Computed values

Formula & Symmetry & System & Theory & Remark & Result & experiment \\
\hline
(10-10) diiron silicide surface & P-62m, #189 & 5.6 Å film & HSE06 & - & density of electronic states g(E) within roughly 0.2 eV on either side of the Fermi level 0.328 states/eV per atom; spin polarization near the Fermi level -4.74 %; maximum atom-resolved spin moment 3.066 μB & - \\
Hg4SSe3 & Pmm2, #25 & P incorporated on the Se sublattice (P(Se)) (site 1 of 2), 1 in 12 & r²SCAN & - & lattice parameter a 4.294 Å; unit-cell parameter b 8.599 Å; lattice parameter c 6.129 Å; ⟨d⟩ from the doped site to its 4 NNs 2.454 Å; ΔV/V (per-atom volumes) -1.230 % & - \\
Cu3O4Sr & Pm-3n, #223 & - & PBEsol+DMFT & - & max. long-lived d moment (PM state) 0.822 μB; maximum instantaneous local moment of a d shell 0.933 μB & - \\
InCu3O2 & Cmce & (110) surface, 9.2 Å film & PBEsol & - & calculated energy band gap 0.52 eV & - \\
AlAs2Ga3P2 & Pm, #6 & Si incorporated on the Ga sublattice (Si(Ga)) (site 3 of 3), 16.7% Si & optB88-vdW & - & calculated maximum gap around the Fermi energy 1.120 eV; calculated energy separation between the highest filled and lowest empty states 0.000 eV & - \\
6H-lead iodide & - & - & r2SCAN+D3(BJ) & - & average volume per atom 43.0 Å^3/atom & volume 41.84 Å³/atom (diffraction) \\
IrMnTi4 & P4/mmm, #123 & Ru incorporated on the Ir sublattice (Ru(Ir)), 1 in 4 & PBEsol & doubtful & net spin magnetic moment per cell 0.000 μB & - \\
MgAgSn & I4/mmm & (110) surface, 9.0 Å film & r²SCAN & - & calculated energy band gap 0.00 eV & - \\
AsIn2Sb & Pm, #6 & neutral In vacancy (V(In)) (site 3 of 6), 24-atom cell, from the pure elements & PBEsol & - & defect formation energy 2.25 eV & - \\
AlNi4Pd3 & Fmmm, #69 & - & HSE06 & - & calculated energy band gap 0.00 eV & - \\
GeSi11 & P31m & Sb substituting for Si (site 5 of 5), 1 in 66 & r2SCAN+SOC & - & substitution energy 1.04 eV & - \\
CCrNTi & P4mm, #99 & - & r²SCAN & doubtful & C44 163.8 GPa; Poisson's ratio (Voigt–Reuss–Hill average) 0.213; isotropic aggregate VP 9.448 km s⁻¹; transverse elastic wave velocity in the polycrystal 5.707 km s⁻¹; Debye temperature from elastic constants 889.9 K & - \\
C4HfSi2Zr & P3m1, #156 & - & SCAN+rVV10 & - & E_onset (α = 10 μm⁻¹) 1.226 eV; optical reflectance for 589 nm light 27.69 %; RI at 589 nm 2.832; 589 nm extinction coefficient 0.991; RI at 193 nm 2.682; 193 nm extinction coefficient 2.052 & - \\
(101) Pt4RhTa5 surface & P4/mmm, #123 & 11.1 Å film & r2SCAN+rVV10+SOC & - & vacuum work function 4.71 eV & - \\
delta-Al3Pd2 & - & - & PET-MAD-S 1.6 (machine-learned potential) & - & average volume per atom 15.9 Å^3/atom & - \\
titanium dioxide-II & - & - & HSE06 & - & average volume per atom 10.1 Å^3/atom & TiO2 (P42/mnm): volume 10.38 Å³/atom (diffraction) \\
Al2CuNi3 & Cmmm, #65 & - & r²SCAN & - & lattice parameter a 3.468 Å; unit-cell parameter b 11.27 Å; lattice parameter c 3.520 Å; density ρ 7.091 g/cm3; average nearest-neighbour interatomic distance 2.471 Å; minimum distance between any two atoms 2.471 Å & - \\
Mg3Pd & P6_3cm, #185 & neutral O in an interstitial position (O(i)), 24-atom cell, Mg-rich & MACE-MPA-0 (machine-learned potential) & - & defect formation energy -3.67 eV & - \\
As2Fe2SeTe & P-1, #2 & - & PBEsol & - & conduction-band effective mass 1.10 mₑ & - \\
(010) As4B2In3P surface & Imm2, #44 & 7.6 Å film & HISS & doubtful: it includes the strain energy of another functional's geometry & γ_surf 0.58 J m-2 & - \\
CuNi & I4_1/amd, #141 & - & PBEsol & - & lattice parameter a 3.520 Å; lattice parameter c 6.955 Å; density ρ 9.419 g/cm3; average nearest-neighbour interatomic distance 2.474 Å; minimum distance between any two atoms 2.474 Å & - \\
(101) RhTa2Zr2 surface & I4/mmm, #139 & 6.5 Å film & r2SCAN+D3(BJ) & - & vacuum work function 3.02 eV & - \\
iron pyroborate & P-1, #2 & neutral O vacancy (V(O)) (site 2 of 5), 36-atom cell & HISS & - & net spin magnetic moment per cell 32 μB; maximum atom-resolved spin moment 3.624 μB & - \\
CdZn3O4 & I-42m & - & r²SCAN & - & lattice parameter a 4.700 Å; lattice parameter c 9.256 Å; density ρ 6.052 g/cm3; average nearest-neighbour interatomic distance 1.999 Å; minimum distance between any two atoms 1.969 Å & - \\
V9W & P21/m & (100) surface, 14.0 Å film & HSE06 & - & calculated energy band gap 0.00 eV & - \\
Ca4S3 & R-3m, #166 & - & PET-OMat-S (machine-learned potential) & - & average volume per atom 26.2 Å^3/atom & - \\
(10-10) Ga3RhSc2 surface & P6_3/mmc, #194 & 4.5 Å film & r²SCAN & - & vacuum work function 3.45 eV & - \\
Rh2RuTa & Cmcm, #63 & - & PBEsol & - & density of electronic states g(E) within roughly 0.4 eV on either side of the Fermi level 0.840 states/eV per atom; mixing enthalpy with respect to P63/mmc TaRh3 and P63/mmc TaRu3 -4.410 meV/atom & - \\
Ga4IrZn & I4/mcm, #140 & neutral Ga-on-Ir antisite defect (Ga(Ir)), 24-atom cell, from the pure elements & TM & doubtful: it includes the strain energy of another functional's geometry & defect formation energy 1.41 eV & - \\
La2GeMoO8 & I-4 & neutral O vacancy (next to 1 Mo), 24-atom cell, from the pure elements & HSE06 & doubtful: it includes the strain energy of another functional's geometry & defect formation energy 4.83 eV & - \\
(010) Cl2HgO2Pb2 surface & C2/m, #12 & 9.7 Å film & sX-LDA & - & ionization potential (IP) 6.51 eV & - \\
Sr3Mg4Au4 & Immm & Li substituting for Au (9-fold site), 1 in 12 & r²SCAN & - & density of electronic states g(E) within roughly 0.4 eV on either side of the Fermi level 0.481 states/eV per atom & - \\